We ran PET-OMat-S (machine-learned potential) on h-tungstic oxide (P6/mmm) and found that its mean atomic volume is 15.7 A^3/atom. In the lab, it shows a volume of 14.99 Å³/atom (diffraction).

We ran HSE12s on RuRhCo2Al4 (I4/mmm) and found that its bulk modulus K is 214 GPa.

We ran r2SCAN+rVV10 on Li3Ge (Fm-3m) and found that its density of states within about 0.2 eV of the Fermi energy is 0.323 states/eV per atom and its Fermi velocity averaged over the Fermi surface is 7.783 10⁵ m/s.

We ran MN15-L on bcc elemental antimony (at 4 GPa) and found that its density of states within about 0.2 eV of the Fermi energy is 0.576 states/eV per atom and its Fermi velocity averaged over the Fermi surface is 15.35 10⁵ m/s.

We ran sX-LDA on O (P42/mnm) and found that its calculated energy gap is 5.85 eV.

We ran DFT (PBEsol) on BeZn3S3Se (Cm) and found that its average distance from the Be site to its 4 nearest neighbors is 2.190 Å.

We ran DFT-LDA on AsS (C2/c) (at 3 GPa) and found that its reciprocal of the direction-averaged inverse hole effective mass is 0.684 m₀.

When La3Ni2 (I4/mmm) is calculated with DFT (PBEsol) (remark: without LO-TO splitting), the ω_max(Γ) is 113 1/cm.

When Cs2KVBr6 (Fm-3m) (spins alternating (111) planes) is calculated with DFT-LDA (remark: doubtful: the average over energy may be far from the value at the Fermi level itself, and can even change the other way), the density of states within about 0.4 eV of the Fermi energy is 0.417 states/eV per atom.

When Ta2Co3NiSi6 (R3m) is calculated with r2SCAN meta-GGA, the calculated energy gap is 0.00 eV.

We ran r2SCAN meta-GGA on Ta3Cu5 (P4/mmm) and found that its density of states within about 0.2 eV of the Fermi energy is 0.787 states/eV per atom.

When BaSr2MgAs2O (I4mm) is calculated with MACE-MPA-0 (machine-learned potential) (remark: without LO-TO splitting), the ω_max(Γ) is 286 1/cm.

We ran MACE-MPA-0 (machine-learned potential) on Ca2TaHfO6 (R3) (remark: without LO-TO splitting) and found that its ω_max(Γ) is 658 1/cm.

When CrRhGa (P3m1) is calculated with r2SCAN meta-GGA, the mean atomic volume is 14.0 A^3/atom.

We ran PBEsol+D3(BJ) on β-dimagnesium silicide (+1.6% uniaxial strain along [111]) and found that its strain-induced change in total energy is 2.356 meV per atom and its σ (uniaxial, tension positive) is 1.783 GPa.

We ran r2SCAN meta-GGA on Ni12AlAs3 (P4/mmm) and found that its density of states within about 0.4 eV of the Fermi energy is 0.762 states/eV per atom, its G_H is 82.02 GPa, its VRH Young's modulus is 217.1 GPa, its elastic stiffness constant C11 is 294.2 GPa, its elastic stiffness constant C12 is 159.4 GPa and its elastic stiffness constant C13 is 161.4 GPa.

When CuWS4 (P2/c) is calculated with r2SCAN meta-GGA, the mean atomic volume is 18.4 A^3/atom.

We ran vdW-DF2 on NbMoSi3C5 (R3m) and found that its density of states within about 0.2 eV of the Fermi energy is 0.413 states/eV per atom.

When AuRhSe2 (P6_3/mmc) (+6.75% shear strain between [0001] and [11-20]) is calculated with r2SCAN+rVV10, the calculated minimum direct band gap is 0.908 eV.

We ran r2SCAN meta-GGA on USn2 (Cmmm) (remark: doubtful: it includes the strain energy of another functional's geometry) and found that its ΔE_f is -0.21 eV/atom.

When NbAu4 (I4/m) is calculated with TPSS, the calculated energy gap is 0.00 eV.

We ran DFT (PBEsol) on Fe2RhMn3Ni2 (R3m) (remark: doubtful) and found that its total magnetic moment per atom is 0.36 Bohr magnetons per atom.

We ran DFT (PBEsol) on ScPt2Zn2 (P4/mmm) (on the lattice of LaPt2Zn2) and found that its elastic stiffness constant C33 is 214.0 GPa, its elastic stiffness constant C44 is 3.50 GPa and its Poisson's ratio from the Hill-averaged bulk and shear moduli is 0.416.

We ran rev-vdW-DF2 on WMoAs2Br2 (P3m1) (-2% biaxial strain in the (0001) plane) and found that its reciprocal of the direction-averaged inverse hole effective mass is 1.290 m₀, its strain-induced change in total energy is 10.21 meV per atom and its average in-plane stress (σ_xx + σ_yy)/2 (tensile > 0) is -4.020 GPa.